Simulation summary

Within DD-r²SCANH with spin-orbit coupling, KMgSb (P4/nmm, No. 129) is found to have a calculated band gap of 2.17 eV. Within GGA-PBEsol, Na2Au (I4/mcm, No. 140) is found to have a calculated band gap of 0.00 eV. SbPSe3 (R3m) was studied in HSE06 hybrid DFT, where its calculated band gap equals 0.71 eV. Within HSE06+D3, InSb2Se4Br (C2/m) is found to have a calculated band gap of 1.53 eV. In experiments on InSb2Se4Br (C2/m), the band gap is 1.35 eV (UV-vis diffuse reflectance).